Simulation summary

Formula & Space group & System & Functional & Remark & Result & measured \\
\hline
In$_2$BSbAs$_2$ & No. 44 & uniaxially strained by +0.5% along [100] & PET-MAD-S 1.6 (machine-learned potential) & - & strain energy per atom 0.036 meV per atom; uniaxial stress (+ tensile, − compressive) 0.160 GPa & - \\
LaRhZn & No. 189 & - & HSE06 & - & calculated bandgap 0.00 eV & - \\
VAu$_2$ & No. 63 & under biaxial strain of +3.6% in the (010) plane & HSE06 & doubtful & strain energy per atom 28.23 meV per atom; mean in-plane stress σ$_∥$ (positive = tensile) 6.933 GPa & - \\
UCuP$_2$ & No. 139 & - & v2-sregTM & - & magnetization M 0.48 Bohr magnetons per atom & net moment = 0.245 μB/atom (by magnetic measurements, on a single crystal) \\
Na6AsPS8 & Pm & +1% uniaxial strain along [001] & PBEsol & - & strain energy per atom 0.101 meV per atom; uniaxial stress (+ tensile, − compressive) 0.163 GPa & - \\
LiAgSc$_2$Se$_4$ & No. 82 & - & HISS & - & calculated minimum direct energy gap 3.603 eV; directionally averaged hole effective mass (harmonic mean) 1.688 m_e; modulus of rigidity (Hill average) 10.10 GPa; Hill-averaged Young's modulus 27.94 GPa; C11 46.80 GPa; C12 34.21 GPa & - \\
ordered Ga$_{0.8}$Al$_{0.2}$Sb$_{0.4}$As$_{0.6}$ & No. 44 & - & PET-MAD-S 1.6 (machine-learned potential) & - & wavenumber of the lowest-lying optical phonon at the Brillouin zone centre (negative if imaginary) 51.85 cm^-1 & - \\
TaTiMoPd & No. 99 & - & BEEF-vdW & - & near-Fermi-level density of states (DOS, window half-width ≈ 0.2 eV) 0.817 states/eV per atom; Fermi-surface average of v$_F$ 3.410 10⁵ m/s & - \\